Crystal & Space group & Case & experiment & Theory & Remark & Result \\
\hline
KCrMnO$_4$ & Pnma & - & - & r2SCAN & - & magnetic moment 0.86 μ_B/atom \\
Te & Pm-3m & - & Te (P3121): volume 33.99 Å³/atom (diffraction) & r2SCAN & - & cell volume per atom 32.4 Å^3/atom \\
MgSiN$_2$ & R3m & - & - & PBE+D4 & - & cell volume per atom 11.0 Å^3/atom \\
ordered Cd$_{0.75}$Zn$_{0.25}$Te$_{0.5}$Se$_{0.5}$ & Pm & -2.25% biaxial strain parallel to (001), zero out-of-plane strain & - & HSE06 & - & calculated VBM–CBM gap 1.45 eV \\
TiVSi$_2$ & Pmm2 & +2.4% biaxial strain parallel to (010) & - & r2SCAN & - & unit-cell edge length a 3.521 Å; b-axis lattice constant 7.310 Å; c-axis lattice parameter 8.675 Å; mass density 4.610 g/cc; avg. NN distance r$_{NN}$ 2.526 Å; shortest V–neighbor distance in the first coordination shell 2.496 Å \\
y-Y$_2$Si$_2$O$_7$ & - & - & - & PBEsol & - & calculated VBM–CBM gap 5.21 eV \\
ordered MoS$_{1.5}$Se$_{0.5}$ & P2$_1$/m & - & - & PBE+D3(BJ) & - & ΔH$_f$ -0.93 eV atom⁻¹ \\
ordered Mg$_{0.5}$Zn$_{0.5}$Se & R3m & -0.75% biaxial strain parallel to (0001) & - & LDA & - & minimum optical phonon frequency ω$_{min}$ at the Γ point (imaginary modes negative) 49.73 cm⁻¹ \\
PbGeSe$_2$Te & - & freestanding sheet & - & rVV10 & doubtful & work function φ 5.80 eV \\
Ti3AlN & Pm-3m & - & a = 4.112 Å (powder) & PBEsol & - & unit-cell edge length a 4.087 Å; mass density 4.490 g/cc; avg. NN distance r$_{NN}$ 2.213 Å; shortest Al–neighbor distance in the first coordination shell 2.890 Å; maximum distance from Al to its first-shell neighbors 2.890 Å \\
Ge5Si3 & P3m1 & -2.4% uniaxial strain along [0001] & - & PBEsol & without LO-TO splitting & highest optical phonon frequency at Γ 474 cm⁻¹ \\
ordered TiSe$_{0.5}$Te$_{1.5}$ & P2$_1$/m & - & - & r²SCAN+D3(BJ) & - & mean density of states in a window of roughly ±0.4 eV centred on E$_F$ 0.424 states/eV per atom \\
rock-salt HfC & Fm-3m & - & - & r2SCAN & - & mean density of states in a window of roughly ±0.2 eV centred on E$_F$ 0.117 states/eV per atom \\
ordered Ga$_{0.5}$Al$_{0.5}$As$_{0.5}$Sb$_{0.5}$ & P3m1 & uniaxially strained by +2.4% along [1$\bar{1}$00] & - & PET-MAD-S 1.6 (machine-learned potential) & without LO-TO splitting & highest optical phonon frequency at Γ 352 cm⁻¹ \\
MnNi & Amm2 & uniaxially strained by +2% along [010] & - & PBEsol & doubtful: the average over energy may be far from the value at the Fermi level itself, and can even change the other way & mean density of states in a window of roughly ±0.4 eV centred on E$_F$ 1.253 states/eV per atom \\
In$_2$GaP$_3$ & Cm & - & - & GW (G0W0 from PBEsol) & - & calculated VBM–CBM gap 1.49 eV \\